| Formula | Space group | System | Theory | Result | observed |
|---|---|---|---|---|---|
| L21 Co2MnGe | - | - | DFT (r2SCAN) | site magnetic moment (max.) 3.17 μB; spontaneous magnetization 1.27 T; spin polarization ratio at the Fermi energy (absolute value) 80 %; energy of the lowest non-ferromagnetic order relative to the ferromagnetic state 149 meV per magnetic atom | ordered moment = 3.25 μB (for Mn, XMCD), saturation magnetisation = 1.259 T (L21) |
| CaGa | R-3m | - | DFT (r2SCAN) | compression modulus 31 GPa | - |
| Mg2FeIr5B2 | P4/mbm | (110) surface | DFT (r2SCAN) | vacuum work function 4.3 eV | - |
| Hg2CdTe2S | Imm2 | - | r²SCAN+rVV10 | atomic volume 31 Å³/atom | - |
| orthorhombic CaSnO3 | - | - | r²SCAN+U | elastic shear modulus 89 GPa; Young's modulus (Y) 227 GPa | shear modulus = 89.3 GPa (powder, ultrasonic interferometry) |
| Ti2TcFe | Fm-3m | - | DFT (r2SCAN) | elastic shear modulus 79 GPa; Young's modulus (Y) 206 GPa | - |
| ordered Mg0.25Cd0.75Te | Amm2 | - | DFT (r2SCAN) | electronic dielectric permittivity ε_el (r2SCAN meta-GGA) 6.71 | - |
| K2Y4Cu4Se9 | C2/m | neutral Se vacancy, μ_Se at the Se-rich limit | DFT (r2SCAN) | defect formation energy 3.6 eV | - |